DFT-PBE gives cubic rubidium tetrahydroborate (space group No. 216) a V/N of 14.5 Å^3/atom.
AM05 predicts that KZn₄(BO₃)₃ (space group P2/c) has a V/N of 12.9 Å^3/atom. In experiments on it, the volume is 12.70 Å³/atom (diffraction).
vdW-DF3-opt2 predicts that cotunnite-type calcium hydride (space group No. 62) has a V/N of 11.5 Å^3/atom. In the lab, it shows a volume of 12.23 Å³/atom (293 K, diffraction).
MS2 gives cubic Laves phase HfZn$_2$ a V/N of 15.6 Å^3/atom. Measurements on it find a volume of 16.34 Å³/atom (diffraction).
SCAN predicts that MgAl2O4 spinel (space group Fd-3m) has a V/N of 9.4 Å^3/atom. When it is measured, the volume is 9.45 Å³/atom (diffraction).
PET-MAD (a learned potential that was trained on r²SCAN), at its own relaxed structure and not DFT's gives beta-caesium sulfate a V/N of 20.1 Å^3/atom. When it is measured, the volume is 20.00 Å³/atom (diffraction).
vdW-DF3-opt2 predicts that 1T-tin(IV) selenide (space group No. 164) has a V/N of 26.0 Å^3/atom. When it is measured, the volume is 25.74 Å³/atom (diffraction).
SCAN predicts that Ga$_2$SnGeS$_6$ (space group No. 43) has a V/N of 24.3 Å^3/atom. In the lab, it shows a volume of 23.79 Å³/atom (298 K, diffraction).
revPBE predicts that AgPd(IO$_3$)$_3$ (space group No. 2) (remark: it relaxed far from the starting structure) has a V/N of 20.3 Å^3/atom. When AgPd(IO3)3 (P-1) is measured, the volume is 15.61 Å³/atom (173 K, diffraction).
vdW-DF3-opt2 predicts that NaAlGe (space group No. 129) has a V/N of 21.2 Å^3/atom. In the lab, NaAlGe (P4/nmm) shows a volume of 21.46 Å³/atom (diffraction).
r²SCAN0 gives beta-Bi$_2$Mo$_2$O$_9$ a V/N of 14.7 Å^3/atom. In experiments on Bi2Mo2O9 (P21/c), the volume is 14.81 Å³/atom (diffraction).
optB86b-vdW predicts that Tl (space group P63/mmc) has a V/N of 29.7 Å^3/atom. In experiments on Tl (P63/mmc), the volume is 28.57 Å³/atom (297 K, diffraction).